First-principles data

When trigonal Al2BeCo3 (P-3m1) is calculated with r²SCAN, the average vacancy-set energy is 2.01 eV. When tetragonal GeSi2P4 (I4/m) is calculated with r²SCAN, the volumetric mass density is 2.15 g/cm3, the energy relative to competing phases is 36 meV/atom and the cohesion energy is 3.93 eV atom⁻¹. When Ca17CuMo5ReO36 (P1) (no spin) is calculated with r²SCAN, the mean atomic volume is 13.8 Å³/atom. We ran r²SCAN on cubic CuNi3C (Pm-3m) and found that its mean atomic volume is 10.2 Å³/atom. When monoclinic Sn2SrBaSe4 (P2) is calculated with r2SCAN+rVV10, the mean atomic volume is 31.5 Å³/atom. We ran r2SCAN+rVV10 on Bi3Sb5O12 (I-43m) and found that its B_0 is 67 GPa. When the (210) surface of HfCr2 (Fd-3m) is calculated with r²SCAN, the surface energy σ is 2.31 J/m^2. We ran r²SCAN on zinc-blende ZnTe and found that its B_0 is 50 GPa. Measurements on it find a bulk modulus of 51 GPa. We ran r2SCAN+rVV10 on rhombohedral CdHgK4Te2 (R-3m) and found that its enthalpy of formation is -0.81 eV atom⁻¹. We ran r²SCAN on tetragonal Ga3Cu2Co12Fe15 (P-4m2) (remark: the magnetic order is undecided) and found that its total magnetic moment per atom is 0.00 μB/atom. When a (0001)-oriented surface of hexagonal AlHf4NaSb2N2 (P63/mmc) is calculated with r2SCAN+rVV10, the surface energy σ is 0.52 J/m^2. We ran r2SCAN+rVV10 on tetragonal ZnHg3Se4 (I-42m) and found that its mean atomic volume is 27.2 Å³/atom. When a (110)-oriented surface of orthorhombic Ga3Pt9Er2 (Cmcm) is calculated with r²SCAN (remark: on (110), C next to Pt, O to Er and Pt), the DFT-r2SCAN reaction barrier for CO2 dissociation starting from the free molecule and clean surface is 0.08 eV, the CO2 dissociation barrier relative to the adsorbed molecule at the r2SCAN level is 0.92 eV, the r2SCAN TS energy for CO2 dissociation relative to the gas-phase molecule and clean surface is 0.08 eV and the final-state energy for CO2 dissociation onto adjacent sites (r2SCAN) is -0.16 eV. We ran r²SCAN on hexagonal Mo2N3 (P63/mcm) and found that its enthalpy of formation is -0.50 eV atom⁻¹. When a (001)-oriented surface of tetragonal CdTc2Ti3 (P4/mmm) is calculated with r²SCAN, the surface energy σ is 1.29 J/m^2. We ran r2SCAN+rVV10 on tetragonal Ga4Cd (I4/m) and found that its enthalpy of formation is 0.13 eV atom⁻¹. When a (10-1)-oriented surface of monoclinic GaPd2Si (P21) is calculated with r²SCAN, the work function φ is 4.77 eV. When orthorhombic CuPdSr (Imma) is calculated with r2SCAN+rVV10, the B_0 is 79 GPa. We ran r2SCAN+rVV10 on tetragonal Hg5Os3Re2Ti6 (P4/mmm) and found that its energy relative to competing phases is 35 meV/atom and its electronic density of states at the Fermi level N(E_F) is 0.34 per eV per atom. We ran r2SCAN+rVV10 on orthorhombic SiBAsO6 (P212121) and found that its enthalpy of formation is -2.22 eV atom⁻¹. We ran DD-RSH-CAM with spin-orbit coupling on SrGeO3 (Pm-3m) and found that its theoretical bandgap is 3.23 eV. Experiment gives it a band gap of 2.7 eV (cubic perovskite). When a (010)-oriented surface of monoclinic AsPSe3 (P21/c) is calculated with r2SCAN+rVV10, the ionization potential is 5.62 eV. When LuHfTaN4 (Pnma) is calculated with r²SCAN, the total magnetic moment per atom is 0.00 μB/atom. We ran r²SCAN on hexagonal Cu3Pt2Na (P6/mmm) and found that its mean atomic volume is 15.4 Å³/atom.